Calculated properties

At the r2SCAN level, tetragonal ordered InP0.5Sb0.5 (space group I-42d, No. 122) shows a stiffness matrix element C33 of 78.14 GPa, a stiffness matrix element C44 of 37.42 GPa, a νH of 0.280, an empirically estimated Vickers hardness of 4.233 GPa, a speed of sound (longitudinal, polycrystalline) of 4.173 km/s and a vt (polycrystal) of 2.305 km/s.

At the r2SCAN level, a neutral Ti vacancy defect (VTi) (site 2 of 3) in monoclinic Rb2Ti6O13 (rubidium titanium oxide) (space group C2/m, No. 12) (supercell size: 42 atoms) shows a calculated widest gap in the density of states around EF of 1.357 eV and a calculated highest occupied to lowest unoccupied eigenvalue gap of 0.717 eV.

At the PBEsol level, the (100) surface of tetragonal KFeAs (potassium iron arsenide) (space group P4/nmm, No. 129) (3.8-Å-thick slab) shows a density of states within about 0.2 eV of the Fermi energy of 0.628 states/eV per atom and a max. atomic spin moment ms of 1.827 μB.

At the r2SCAN+rVV10 level, Si substituting for C in Sc2RuAgC (space group P4/mmm) (1 in 6) shows a ΔE_sub of 3.08 eV.

According to PBEsol, LiRuO3 (space group P21/m) has a V/N of 11.5 Å³ per atom.

According to r2SCAN, Cd4Mg3ZnS2Te6 (space group Cm) has a V/N of 31.0 Å³ per atom.

According to HSE06, La2FeCoSn2N2 (space group P-4m2) has a calculated electronic band gap of 0.00 eV.

At the PBEsol level, wurtzite GaP (space group P63mc) shows a calculated widest gap in the density of states around EF of 1.280 eV and a calculated highest occupied to lowest unoccupied eigenvalue gap of 1.280 eV. In the lab, GaP (P63mc) shows a band gap of 2.19 eV (nanostructure, film, 10 K, photoluminescence excitation).

At the HSE06 level, Zn replacing Ti (ZnTi) in karrooite (MgTi2O5) (1 out of 12) shows a unit-cell parameter a of 3.730 angstrom, a b lattice parameter of 9.735 angstrom, a c lattice constant of 10.00 angstrom, an average nearest-neighbor distance at the 6-coordinate dopant site of 2.050 angstrom and a change in average atomic volume of 0.734 %.

According to PBEsol, Ni replacing Cu (NiCu) in trigonal CsCu3O2 (cesium copper oxide) (space group P-3m1, No. 164) (1 out of 18) has a calculated highest occupied to lowest unoccupied eigenvalue gap of 0.000 eV.

According to LDA, tetragonal BaSr3Sb2O (space group I4mm, No. 107) has an enthalpy of formation of -1.75 eV/atom.

At the PBEsol level, W replacing Y (W_Y) (6-fold site) in monoclinic Y2VO5 (yttrium vanadium oxide) (space group C2/c, No. 15) (1 out of 8) shows a calculated widest gap in the density of states around EF of 2.705 eV and a calculated highest occupied to lowest unoccupied eigenvalue gap of 0.050 eV.

At the v2-sregTM level, Fe2MnGeN (space group I4/mcm) shows a density of states within about 0.4 eV of the Fermi energy of 0.834 states/eV per atom, a spin polarisation of the electronic states near the Fermi level of 19.50 % and a max. atomic spin moment ms of 2.086 μB.

At the PBEsol level, Pd replacing Ag (PdAg) in rhombohedral intermetallic Sr4Ag (space group R-3m, No. 166) (1 out of 7) shows a ΔE_sub of -1.03 eV.

At the r2SCANh level, cubic Fr2NaTlCl6 (francium sodium thallium chloride) (space group Fm-3m, No. 225) (remark: doubtful) shows a calculated widest gap in the density of states around EF of 3.075 eV.

According to PBEsol+DMFT, orthorhombic FeB (iron boride) (space group Cmcm, No. 63) has a long-time d-shell moment in the paramagnet (maximum over sites) of 0.800 μB and a maximum instantaneous local moment of a d shell of 1.837 μB.

At the r2SCAN level, a neutral Ti-on-Pt antisite (site 3 of 3) in Ti2RuPt5 (space group Pbam) (32-atom cell, from the pure elements) shows a formation energy of -0.45 eV.

According to PBEsol+DMFT, triclinic RuOs2P12 (ruthenium osmium phosphide) (space group P-1, No. 2) has a long-time d-shell moment in the paramagnet (maximum over sites) of 0.032 μB and a maximum instantaneous local moment of a d shell of 1.341 μB.

According to LDA, a neutral Ni vacancy in NbNiSi (space group Imma) (36-atom cell) has a density of states within about 0.4 eV of the Fermi energy of 0.694 states/eV per atom.

According to WC, the (11-20) surface of rhombohedral intermetallic V3Ru4Zn (space group R-3m, No. 166) (10.5-Å-thick slab) (remark: doubtful: it includes the strain energy of another functional's geometry) has a surface energy per unit area of 2.92 J m⁻².

At the EAM (force field) level, ZrNi8 (space group I4/mmm) shows an arithmetic mean of the Voigt and Reuss shear moduli of 71.15 GPa, a Hill Young's modulus EH of 187.1 GPa, a stiffness matrix element C11 of 278.3 GPa, a stiffness matrix element C12 of 82.51 GPa, a stiffness matrix element C13 of 140.7 GPa and a stiffness matrix element C33 of 230.5 GPa.

According to MACE-MPA-0 (machine-learned potential), neutral Hf on the Ir site (HfIr) in rhombohedral intermetallic Hf2IrAl3 (space group R-3m, No. 166) (24-atom cell, μi = μi(pure element)) has a formation energy of 2.49 eV.

According to v2-sregTM, trigonal HfIr3B4 (hafnium iridium boride) (space group P-3, No. 147) has a density of states within about 0.4 eV of the Fermi energy of 0.255 states/eV per atom.

At the PBEsol level, a neutral O vacancy defect (VO) (3-fold site) in orthorhombic LiMnPO4 (space group Cmcm, No. 63) (supercell size: 28 atoms) (remark: not the ground state) shows a calculated widest gap in the density of states around EF of 1.044 eV and a calculated highest occupied to lowest unoccupied eigenvalue gap of 1.044 eV.